## manganese diantimonide in I4/mcm, tetragonal
DFT-HSE06 results
calculated electronic band gap: 0.0 eV

## KRhSe2 in R3m, rhombohedral
PBEsol+SOC results
calculated electronic band gap: 0.6 eV

## HfCoZn in Cmcm, orthorhombic
DFT-PBEsol results
calculated electronic band gap: 0.0 eV

## TiPdSi in P-62m, hexagonal, on the lattice of TiCoSi
DFT-HSE06 results
calculated electronic band gap: 0.0 eV

## Sb2SO6 in C2/c, monoclinic, -1.5% biaxial strain in the (010) plane
mBEEF results
calculated electronic band gap: 3.5 eV

## SrPdSb in P63/mmc
DFT-HSE06 results
calculated electronic band gap: 0.0 eV

## Zn3HfTi2N6 in C2/m, monoclinic
RS-DDH results
calculated electronic band gap: 1.5 eV

## CsSrH2F in P4/mmm, tetragonal
MN15 results
calculated electronic band gap: 5.1 eV

## ScCdNi4 in F-43m, cubic, -2% uniaxial strain along [001]
DFT-HSE06 results
calculated electronic band gap: 0.0 eV

## MgZn4O5 in R3m
DFT (LDA) results
calculated electronic band gap: 1.1 eV
experimental value: Mg0.2Zn0.8O (wurtzite, P63mc): band gap = 3.58 eV (film, 300 K, UV-Vis transmittance and reflectance)

## ScZrRhCu in F-43m, cubic
LDA+SOC results
calculated electronic band gap: 0.0 eV

## ordered Ga0.75Al0.25As in P-4m2, tetragonal
r2SCAN+D4 results
calculated electronic band gap: 1.3 eV
experimental value: Ga0.75Al0.25As (alloy, F-43m): band gap = 1.81 eV (film, 300 K, direct, reflectivity)

## InNiBi in F-43m, cubic
DFT-HSE06 results
calculated electronic band gap: 0.0 eV

## NiAlIn in F-43m, cubic
MS2 results
calculated electronic band gap: 0.0 eV

## kesterite-type CZTSe
B3LYP results
calculated electronic band gap: 1.1 eV
experimental value: band gap = 1.0 eV (tetragonal)

## Sr2GaNbO6 in I4/m
DD-RSH-CAM results
calculated electronic band gap: 6.1 eV
experimental value: band gap = 3.8 eV (powder, diffuse reflectance)